{"formula": "BaTi2O5", "sg": "Pnma", "case": "+1.6% uniaxial strain along [010]", "xc": "rigid-ion Morse (force field)", "atomic volume [Å³ per atom]": 14, "measured": "unstrained BaTi2O5 (C2): volume = 12.70 Å³/atom (293 K, diffraction)"}
{"formula": "AgGe2As3", "sg": "Imm2", "xc": "mBEEF", "remark": "doubtful: it includes the strain energy of another functional's geometry", "formation energy from the elements [eV atom⁻¹]": 0.0}
{"formula": "intermetallic VNi", "sg": "Amm2", "xc": "DFT-PBEsol", "remark": "without LO-TO splitting", "top zone-centre optical mode [1/cm]": 287}
{"formula": "C6H4BrNO", "sg": "P21", "xc": "HSE06+D3", "minimum distance from C to its nearest neighbors [Å]": 1.080, "distance from C to its farthest first-shell neighbor [Å]": 1.418}
{"formula": "ordered Cd0.5Mg0.5S", "sg": "Cmc21", "xc": "DFT-HSE06", "crystal density [g/cm^3]": 3.714, "⟨dNN⟩ [Å]": 2.464, "cell length a [Å]": 3.786, "cell length b [Å]": 15.33, "c lattice constant [Å]": 6.188}
{"formula": "TaNi2Al2Ge", "sg": "I4/mmm", "xc": "DFT-PBEsol", "formation energy from the elements [eV atom⁻¹]": -0.4}
{"formula": "MgIn2P2 (magnesium indium phosphide)", "sg": "P63/mmc", "xc": "DFT-PBEsol", "frequency of the lowest Γ-point optical mode (negative values denote imaginary frequencies) [1/cm]": 35.53}
{"formula": "Zr2PbP (zirconium lead phosphide)", "sg": "P63/mmc", "xc": "vdW-DF3-opt2", "calculated energy gap [eV]": 0.0}
{"formula": "AgGaS2 (silver gallium sulfide)", "sg": "P3m1", "case": "-3% axial strain in the [11-20] direction", "xc": "GW (G₀W₀@HSE06)", "calculated minimum direct band gap [eV]": 1.954, "measured": "unstrained AgGaS2 (chalcopyrite, I-42d): band gap = 2.76 eV"}
{"formula": "C13H6Cl2N3O2", "sg": "P21/c", "xc": "r2SCAN+rVV10", "atomic volume [Å³ per atom]": 12, "measured": "volume = 12.42 Å³/atom (293 K, diffraction)"}
{"formula": "SnCl2F", "sg": "I4/mmm", "case": "at 4 GPa", "xc": "DFT-HSE06", "electron effective mass m* [m0]": 0.27}
{"formula": "GeTiSe3", "sg": "R-3", "case": "at 1.5 GPa", "xc": "r2SCAN+D3(BJ)", "volume change [%]": -3.900}
{"formula": "Sb2Te3", "sg": "P-3m1", "case": "+3% [1-100] uniaxial strain, lateral dimensions fixed", "xc": "SCAN+rVV10", "E_strained − E_unstrained [meV atom⁻¹]": 6.078, "tension-positive uniaxial stress [GPa]": 1.909}
{"formula": "ordered Al4.5Ga1.5N", "sg": "P-3m1", "xc": "DFT-HSE06", "compression modulus [GPa]": 89}
{"formula": "In5GaTe8", "sg": "I-4", "case": "+1.5% uniaxial strain along [001]", "xc": "DFT-r2SCAN", "strain averaged over the two transverse directions [%]": -0.467}
{"formula": "intermetallic TaCoAg2Al4", "sg": "P4/mmm", "xc": "MACE-MPA-0 (machine-learned potential)", "remark": "without LO-TO splitting", "top zone-centre optical mode [1/cm]": 308}
{"formula": "BaMgIn3", "sg": "I-4m2", "case": "+1.5% uniaxial strain along [100]", "xc": "AM05", "density of states within about 0.2 eV of the Fermi energy [states/eV per atom]": 0.335, "E_strained − E_unstrained [meV atom⁻¹]": 1.148, "tension-positive uniaxial stress [GPa]": 0.835}
{"formula": "intermetallic Ta2Ru4NiPt", "sg": "P4/mmm", "xc": "SevenNet-0 (machine-learned potential)", "second-order elastic constant C44 [GPa]": 30.70, "VRH Poisson's ratio": 0.425, "longitudinal sound velocity vl (polycrystalline) [km/s]": 4.729, "transverse acoustic velocity vT in polycrystalline form [km/s]": 1.704, "ΘD (elastic) [K]": 235.2}
{"formula": "intermetallic Mg6Co2Ag", "sg": "P-3m1", "xc": "DFT-r2SCAN", "second-order elastic constant C13 [GPa]": 16.58, "second-order elastic constant C33 [GPa]": 134.5, "second-order elastic constant C44 [GPa]": 29.22, "maximum site-projected spin moment [μB]": 1.812, "VRH Poisson's ratio": 0.253, "longitudinal sound velocity vl (polycrystalline) [km/s]": 5.064}
{"formula": "Sr2ZrO2S2", "sg": "I4/mmm", "xc": "DFT-r2SCAN", "formation energy from the elements [eV atom⁻¹]": -3.0}
{"formula": "AgNCO", "sg": "Pm", "xc": "RPA@r2SCAN", "remark": "doubtful: it includes the strain energy of another functional's geometry", "formation energy from the elements [eV atom⁻¹]": 0.5}
{"formula": "Y4In2O (yttrium indium oxide)", "sg": "P21/m", "case": "(001)-plane biaxial strain: +1%", "xc": "DFT-r2SCAN", "atomic volume [Å³ per atom]": 27}
{"formula": "AgAlO2", "sg": "P63/mmc", "case": "+2.4% biaxial strain in the (11-20) plane", "xc": "DFT (LDA)", "atomic volume [Å³ per atom]": 11, "measured": "unstrained AgAlO2 (P63/mmc): volume = 11.09 Å³/atom (diffraction)"}
{"formula": "MgZn5Se2Te4", "sg": "P3m1", "case": "+2.25% uniaxial strain along [1-100]", "xc": "DFT-HSE06", "cell length a [Å]": 4.328, "c lattice constant [Å]": 21.02, "crystal density [g/cm^3]": 5.042, "⟨dNN⟩ [Å]": 2.587, "minimum distance from Te to its nearest neighbors [Å]": 2.640, "distance from Te to its farthest first-shell neighbor [Å]": 2.795}
{"formula": "BeMg2SeTe2", "sg": "Imm2", "xc": "mBJ", "electron effective mass m* [m0]": 0.46}
{"formula": "La2Co2SiGeP2", "sg": "P21/m", "case": "spin-restricted", "xc": "DFT-PBEsol", "density of states within about 0.4 eV of the Fermi energy [states/eV per atom]": 0.622, "energy relative to the ferromagnetically initialized state [meV per Co atom]": 0.00}
{"formula": "Sc2Co3Ga", "sg": "R-3m", "xc": "MACE-MPA-0 (machine-learned potential)", "formation energy from the elements [eV atom⁻¹]": -0.4}
{"formula": "SnSi4O9", "sg": "C2", "case": "at 3 GPa", "xc": "GW (G₀W₀@r2SCAN)", "calculated minimum direct band gap [eV]": 5.450}
{"formula": "Y2Hf3N4 (yttrium hafnium nitride)", "sg": "P-3m1", "xc": "PET-OMat-S (machine-learned potential)", "frequency of the lowest Γ-point optical mode (negative values denote imaginary frequencies) [1/cm]": 62.03}
{"formula": "Ni5Si (nickel silicide)", "sg": "Cmmm", "xc": "PET-OMat-S (machine-learned potential)", "frequency of the lowest Γ-point optical mode (negative values denote imaginary frequencies) [1/cm]": 175.7}
{"formula": "LiSb3O4Cl2", "sg": "Amm2", "xc": "DFT-PBEsol", "compression modulus [GPa]": 56}
{"formula": "ordered Sn0.75Ge0.25O2", "sg": "C222", "xc": "SG4", "mh* (harmonic average over directions) [m0]": 3.063}